Mo2S3Se, freestanding sheet, +2% biaxial strain in its plane by GFN1-xTB (tight binding) -> hole mass (harmonic mean over directions) 1.149 m_e, energy relative to the unstrained cell 7.957 meV/atom, mean in-plane stress, positive in tension 1.956 N/m
HfVO4 [P-4m2] by mBJ (remark: doubtful) -> mean electron mass 1.35 m_e
WMoSe4 [P-6m2] by HSE06@PBE -> calculated band gap 1.32 eV; vs experimental value: Mo0.5W0.5Se2 (monolayer, P63/mmc): optical gap 1.57 eV (monolayer, 300 K, photoluminescence)
BiSbS2I2 [Pmn21] by LDA -> lowest optical phonon at the zone centre (negative if imaginary) 32.65 cm⁻¹
La5YO9 [Cm], -1.2% biaxial strain in the (010) plane by PBEsol -> energy relative to the unstrained cell 2.419 meV/atom, mean in-plane stress, positive in tension -1.942 GPa
Mn2CoPtNi4 [Pmm2] by PBE -> net moment 1.13 μB/atom
Mg2TiSiO6 [R3], at 9 GPa by rigid-ion Morse (force field) -> volume 9.5 Å³/atom
SnGe7 [Cm], -1% biaxial strain in the (001) plane by GFN1-xTB (tight binding) -> volume 24.9 Å³/atom